crystal & symmetry & case & method & remark & result & expt. \\
\hline
GeO8Si3 & Immm & Bi substitutional on Ge (Bi(Ge)), site fraction 1/4 & B3LYP & doubtful & total spin magnetic moment of the cell 1 μB & - \\
NbSiC2 & P63mc & neutral H interstitial, 32-atom cell & PBEsol & doubtful: the average over energy may be far from the value at the Fermi level itself, and can even change the other way & electronic density of states near the Fermi level (within about 0.4 eV) 0.385 states/eV per atom & - \\
GePd2Si & Pm & - & r²SCAN & - & computed Eg 0.00 eV & - \\
trigermanium tetranitride & P31c & neutral native N interstitial (N(i)), supercell of 28 atoms & HSE06@PBE & - & computed widest DOS gap near the Fermi level EF 2.080 eV; computed energy gap between occupied and unoccupied states 2.080 eV; total spin magnetic moment of the cell 1 μB; max. atomic spin moment ms 0.177 μB & - \\
(001) AlMg surface & Fd-3m & d_slab = 4.2 Å & MEAM (force field) & - & surface energy 0.73 J m-2 & - \\
ClI3K4 & Pm-3m & neutral vacant K site (Va(K)) (next to 2 Cl and 4 I), supercell of 32 atoms & RPBE & doubtful: the moment doesn't fit the electron count, so bands are partly filled on this k-mesh & total spin magnetic moment of the cell 0.678 μB; max. atomic spin moment ms 0.113 μB & - \\
CGeSi10Sn4 & Pm & - & PBE & - & crystal density 3.851 g/cm3; average nearest-neighbor distance 2.328 Å; a-axis lattice constant 6.931 Å; cell length b 3.994 Å; c lattice constant 13.29 Å; ∠(a, c) of the conventional cell 100.0 deg & - \\
(110) 3C-carborundum surface & - & slab thickness 9.2 Å, H-passivated & PBEsol & - & computed smallest direct gap 1.901 eV & bulk SiC (3C, F-43m): smallest direct gap = 6.0 eV (298 K) \\
S7SeSn4 & Cm & 2D form, number of layers: 1 & r²SCAN+rVV10 & - & computed smallest direct gap 1.454 eV & - \\
Ag5IO6 & R-3c & neutral H interstitial (H(i)), relative to the pure elements, supercell of 24 atoms & SevenNet-l3i5+D3(BJ) (machine-learned potential) & - & energy of formation -0.19 eV & - \\
(11-20) As3In5N2 surface & R3m & d_slab = 4.0 Å & r²SCAN & - & electron affinity 3.76 eV & - \\
Ba3Al2Si2 & Immm & (100) surface, 4.3 Å film & r²SCAN+rVV10 & - & electronic density of states near the Fermi level (within about 0.2 eV) 1.043 states/eV per atom & - \\
cubic palladium diselenide & - & - & PBE & - & average volume per atom 20.5 Å³/atom & PdSe2 (Pbca): volume = 21.20 Å³/atom (diffraction) \\
GeSiO4 & P21 & (001) surface, 14.0 Å film & HSE06@PBE & - & electron affinity 4.88 eV & - \\
Ge2Mn2Th & I4/mmm & - & SevenNet-l3i5 (machine-learned potential) & - & average volume per atom 17.6 Å³/atom & - \\
Mo3S4Se2 & Cm & 2D form, number of layers: 1 & LDA & - & valence band maximum below the vacuum level 5.77 eV & - \\
cadmium aluminum oxide & I41/amd & In substitutional on Cd (In(Cd)), site fraction 1/4 & SevenNet-0 (machine-learned potential) & - & ΔE_sub 0.21 eV & - \\
α-titanium & P63/mmc & - & CHGNet 0.3.0 (machine-learned potential) & - & average volume per atom 17.4 Å³/atom & volume = 17.64 Å³/atom (diffraction) \\
rock-salt NaBr & Fm-3m & S substituting for Br, 1 in 16 & AM05 & - & total spin magnetic moment of the cell 1 μB; max. atomic spin moment ms 0.453 μB & - \\
(001) yttrium orthoniobate surface & P2/c & d_slab = 5.3 Å & PBE & - & valence band maximum below the vacuum level 7.06 eV & - \\
O9RuSr3Ti2 & P-3m1 & - & PBE & - & net spin moment 0.13 μ_B/atom & - \\
Ta & Im-3m & (110) surface, 16.3 Å film & PBE & - & surface energy 2.57 J m-2 & Ta (Im-3m): mean surface energy = 2.5 J/m² (solid at melting point) \\
CaPtSi3 & I4mm & - & r²SCAN & - & electronic density of states near the Fermi level (within about 0.4 eV) 0.266 states/eV per atom & - \\
S2Se2SiSn & C2 & neutral Si antisite on the Sn site (Si(Sn)), biaxially strained by +3% in the (001) plane (tetragonal {110}), cell of 30 atoms & PBEsol+D3(BJ) & - & computed widest DOS gap near the Fermi level EF 1.741 eV; computed energy gap between occupied and unoccupied states 1.741 eV & - \\